First-principles data

PbSnTe2 [P4/mmm], (110) surface, 12.7 Å film / DFT-HSE06 / computed E$_g$: 1.1 eV
α-silver aluminate, (11$\bar{2}$0)-oriented surface, 5.8 Å thin film / DFT (LDA) / computed E$_g$: 1.5 eV; vs observed: bulk AgAlO2 (R-3m): optical gap 3.6 eV (powder, diffuse reflectance)
Be$_4$CdS$_3$Se$_2$ [#160], (11$\bar{2}$0)-oriented surface, 7.2 Å thin film / DFT-r2SCAN / computed E$_g$: 3.2 eV
ilmenite zinc metastannate, (0001)-oriented surface, 9.5 Å thin film / PBE+D3(BJ) / computed E$_g$: 2.0 eV; vs observed: bulk ZnSnO3 (R-3): band gap 3.7 eV (powder, optical absorption)
GaBAs$_2$ [#160] / HSE03 / computed E$_g$: 0.8 eV
LaYSc2O6 [Pmn21] / TPSS / computed E$_g$: 4.4 eV
indium arsenide, slab model of the (110) surface, thickness ≈ 13 Å, Sb substituted for the outermost As / PBE0@PBE / computed E$_g$: 1.3 eV
ordered GaTe$_{0.5}$Se$_{0.5}$, 2D sheet / vdW-DF2 / computed E$_g$: 1.3 eV